First-principles data

| Compound | Space group | Case | experiment | Functional | Remark | Result |
|---|---|---|---|---|---|---|
| Al2AgCuS2Se2 | P1 | - | - | MACE-MPA-0 (machine-learned potential) | - | volume 22.0 Å³ per atom |
| ZrV2B6 | P6/mmm | - | - | PET-OMAD-S (machine-learned potential) | - | bulk modulus 240 GPa |
| Cd6SSe2Te3 | P3m1 | - | - | HSE | - | calculated band gap 0.96 eV |
| CaNi2Ga | P63/mmc | - | - | LDA | - | formation energy -0.42 eV per atom |
| V2Ni3Pd | Pmm2 | - | - | GGA-PBEsol | - | volume 11.8 Å³ per atom |
| Rb2Te | P4/nmm | - | - | PBEsol+D3 | - | volume 44.8 Å³ per atom |
| TiGe | P6_3/mmc | - | - | rSCAN | - | density of states within about 0.2 eV of the Fermi level 0.280 states/eV per atom; mean Fermi velocity 3.484 10⁵ m/s |
| Nb3Rh | Pm-3n | +1% uniaxial strain along [110] | unstrained Nb3Rh (Pm-3n): volume 16.73 Å³/atom (diffraction) | r2SCAN+SOC | - | volume 17.1 Å³ per atom |
| Si2GeSn | R-3m | - | - | GGA-PBEsol | - | formation energy 0.12 eV per atom |
| LiAsN2 | I-42d | - | - | vdW-DF-cx | without LO-TO splitting | highest zone-center phonon frequency 748 cm⁻¹ |
| Pb2CdSnTe4 | R3m | +2% uniaxial strain along [0001] | - | GGA-PBEsol | - | volume 31.3 Å³ per atom |
| K2GeClBr3 | Immm | - | - | GGA-PBEsol | - | hole mass (harmonic mean over directions) 0.138 m_e |